{"formula": "InGa₂PAs₂", "sg": "P3m1", "xc": "PET-OMAD-S (machine-learned potential)", "elastic constant C44 [GPa]": 27.37, "Poisson's ratio (Hill average)": 0.285, "Vickers hardness (empirical estimate) [GPa]": 4.738, "longitudinal speed of sound in a polycrystal [km/s]": 4.526, "transverse speed of sound in a polycrystal [km/s]": 2.480, "elastic Debye temperature [K]": 287.0}
{"formula": "MnCoAs₄", "sg": "P2/m", "xc": "revPBE", "remark": "doubtful: it includes the strain energy of another functional's geometry", "formation energy [eV/atom]": -0.20}
{"formula": "FeTaS4", "sg": "P-6m2", "case": "+4.5% biaxial strain in the (0001) plane", "xc": "rev-vdW-DF2", "strain normal to the (0001) plane [%]": -2.385}
{"formula": "wurtzite GaAs", "sg": "P63mc", "case": "-0.75% uniaxial strain along [11-20]", "lab value": "GaAs (P63mc): highest zone-centre phonon = 267 cm⁻¹ (nanostructure, Raman scattering at room temperature)", "xc": "revPBE", "remark": "without LO-TO splitting", "highest zone-center phonon [cm-1]": 251}